* CdSn2Se2Te (space group Fmmm): LDA electronic DOS in a window of about ±0.4 eV centered on the Fermi energy 0.217 states/eV per atom
* NaHoO2 (space group R-3m, No. 166): PBEsol mean atomic volume 14 Å3/atom
* MnBiO3 (space group Pm-3m, No. 221): SCAN electronic DOS in a window of about ±0.2 eV centered on the Fermi energy 0.191 states/eV per atom, degree of spin polarisation around EF 23.24 %, maximum spin magnetic moment on a single atom 3.577 μ_B; vs experiment: MnBiO3 (monoclinic perovskite, C2): ordered moment 3.2 μB (for Mn, 20 K, neutron powder diffraction)
* TaIr2Al5 (space group I4/mmm): HSE06 (remark: without LO-TO splitting) maximum zone-center phonon frequency (no LO-TO splitting) 397 cm-1
* CdHg2ZnS4 (space group P3m1, No. 156): r²SCAN single-crystal elastic constant C13 45.99 GPa, single-crystal elastic constant C33 112.0 GPa, single-crystal elastic constant C44 15.01 GPa, Poisson's ratio (Hill) 0.369, polycrystalline longitudinal sound velocity 3.750 km s⁻¹, S-wave velocity of the polycrystalline material 1.708 km s⁻¹
* Cu2GaAlS4 (space group C2, No. 5): PBEsol (remark: doubtful: it relaxed to a cell whose proportions differ from the given one's by over 8%) ΔE vs. I-42m order -9.606 meV atom⁻¹
* Ga6Al2Se5S3 (space group P3m1), at 2 GPa: HSE06+D3 mean atomic volume 22 Å3/atom
* Nb3TiB2Sn2 (space group P3m1, No. 156), on the lattice of Nb3TiC2Sn2: HSE06 electronic DOS in a window of about ±0.2 eV centered on the Fermi energy 0.371 states/eV per atom
* BaSrScFeO6 (space group F-43m): SevenNet-0 (machine-learned potential) (remark: not the ground state) mean atomic volume 13 Å3/atom
* TlUF6 (space group R-3, No. 148): LDA+U (remark: doubtful) B0 28 GPa
* Zr3ReAl3Si2 (space group P-62m), +3% uniaxial strain along [0001], other dimensions held: PBEsol electronic DOS in a window of about ±0.2 eV centered on the Fermi energy 0.559 states/eV per atom, energy difference ΔE with respect to the unstrained lattice 11.36 meV atom⁻¹, uniaxial stress (tension positive) 7.000 GPa
* YGa3 (space group Pm-3m): MACE-MPA-0 (machine-learned potential) enthalpy of formation -0.5 eV/atom
* CrBiSe2 (space group R-3m, No. 166): HISS calculated Eg 0.0 eV
* SiS2 (silicon disulfide) (space group I-42d, No. 122), at 6 GPa: DD-RSH-CAM calculated Eg 3.8 eV
* VMnPt4Al2 (space group P4mm), +0.75% shear strain between [100] and [001]: PBEsol+DMFT calculated Eg 0.0 eV
* Ga8N7Sb (space group I-42m, No. 121): PET-OMat-S (machine-learned potential) enthalpy of formation -0.2 eV/atom
* CS14 (space group R-3m, No. 166): r2SCAN+D3(BJ) hole effective mass (harmonic mean over directions) 2.543 mₑ
* Sn3PtS6Se2 (space group P3m1, No. 156): r2SCAN+D3(BJ) electron effective mass m* 0.54 mₑ
* C18H10Cl2 (space group P-1, No. 2), at 6 GPa: rVV10 (remark: doubtful: the cell isn't fully relaxed) electron effective mass m* 3.93 mₑ
* alpha-dimanganese trioxide (space group Ia-3, No. 206): PBEsol B0 190 GPa; vs experiment: bulk modulus 169.1 GPa (powder, synchrotron X-ray diffraction in a diamond anvil cell)
* PtInPb (space group P4/nmm), on the lattice of PtAlIn: r2SCAN-L electronic DOS in a window of about ±0.2 eV centered on the Fermi energy 0.304 states/eV per atom
* Cu4ScInAl2S4Se4 (space group C2), +1% biaxial strain in the (100) plane: PBEsol mean atomic volume 21 Å3/atom
* Zr2VTe4 (space group P-1): r²SCAN mean atomic volume 27 Å3/atom
* TaNbSi3C5 (space group P3m1, No. 156): BEEF-vdW electronic DOS in a window of about ±0.2 eV centered on the Fermi energy 0.358 states/eV per atom
* CsVAs2O7 (space group C2, No. 5), +3% biaxial strain in the (010) plane: PET-OMat-S (machine-learned potential) mean atomic volume 21 Å3/atom
* Fe3Ni2 (space group I4/mmm, No. 139): WC calculated Eg 0.0 eV
* Pb2HfTiO6 (space group Fm-3m, No. 225): HSEsol calculated lowest direct bandgap 3.519 eV
* RuVO3 (space group R-3, No. 148): PBEsol mean atomic volume 10 Å3/atom
* PbHg2Zn3Se6 (space group Pmm2, No. 25): Hartree-Fock calculated Eg 6.4 eV
* RbBrF2 (space group R-3m, No. 166): PBEsol electron effective mass m* 1.08 mₑ
* Sc2Al6AsP3 (space group Amm2): r²SCAN enthalpy of formation -0.4 eV/atom
* Au7Co (space group Fm-3m, No. 225): HSE06 (remark: not the ground state) B0 145 GPa